Compound & Space group & System & measured & Theory & Energy of formation [eV/atom] \\
\hline
ordered Mg0.5Cd0.25Zn0.25Se & I-42m & - & - & r2SCAN+rVV10 & -1.11 \\
In3Ag2Sr & C2/m & - & - & DFT (r2SCAN) & -0.32 \\
Ir5Nb3 & Cmmm & - & - & DFT (r2SCAN) & -0.58 \\
CdInON & Pca21 & - & - & DFT (r2SCAN) & -0.65 \\
AsTe & Fm-3m & - & - & DFT (r2SCAN) & 0.15 \\
V3YO9 & C2/c & - & - & DFT (r2SCAN) & -2.82 \\
half-Heusler LiMgBi & F-43m & - & - & DFT (r2SCAN) & -0.54 \\
BaGeN2 & Pbca & - & - & hybrid DFT (HSE06) & -0.48 \\
TaSe & R-3m & - & - & r2SCAN+rVV10 & -0.69 \\
La4SnI5 & C2/m & - & - & r2SCAN+rVV10 & -1.47 \\
Ir2SmB2 & Fddd & - & - & DFT (r2SCAN) & -0.85 \\
Ni7Hf3Si4 & C2/m & - & - & DFT (r2SCAN) & -0.75 \\
Sc7AgB24O48 & P1 & - & - & DFT (r2SCAN) & -2.74 \\
AlCdSbTe & Pmn21 & - & - & hybrid DFT (HSE06) & -0.43 \\
hexagonal perovskite Nb4Ba5O15 & - & - & - & hybrid DFT (HSE06) & -3.02 \\
Pt3Gd & Pm-3m & - & - & DFT (r2SCAN) & -1.00 \\
Ga16Bi8AgS31 & P1 & - & - & DFT (r2SCAN) & -0.66 \\
Nb3AlC2 & P63/mmc & - & - & DFT (r2SCAN) & -0.64 \\
ErPt & Pnma & - & formation enthalpy = -237 kJ/mol (powder, direct synthesis calorimetry) & DFT (r2SCAN) & -1.44 \\
BaHf4N6 & Cmcm & - & - & DFT (r2SCAN) & -1.75 \\
Y5Sb3 & P63/mcm & NSP calculation & Y5Sb3 (P63/mcm): formation enthalpy = -888.4 kJ/mol (powder, high-temperature direct synthesis calorimetry) & r2SCAN+rVV10 & -1.11 \\
MoIn2O6 & P321 & - & - & r2SCAN+U+rVV10 & -1.90 \\
MnZrGe & Pnma & - & - & DFT (r2SCAN) & -0.71 \\
SnCdCu2Te2Se2 & Fmm2 & - & - & DFT (r2SCAN) & -0.35 \\
KAuCd3 & I4mm & - & - & DFT (r2SCAN) & -0.19 \\
wurtzite boron phosphide & - & - & BP (phase not stated): formation enthalpy = -27.6 kcal/mol (298 K, crystalline, fluorine bomb calorimetry) & DFT (r2SCAN) & -0.47 \\
Ti16Sn3VO40 & P1 & - & - & DFT (r2SCAN) & -3.04 \\
CuPt5 & C2/m & - & - & DFT (r2SCAN) & -0.07 \\
Mo3CsSe3 & P63/m & - & - & DFT (r2SCAN) & -0.87 \\
Ca2P2Se6 & P21/c & - & - & DFT (r2SCAN) & -1.06 \\
In24GeSi23O72 & P312 & - & - & DFT (r2SCAN) & -2.34 \\
WMn3S6 & R3 & - & - & DFT (r2SCAN) & -0.79 \\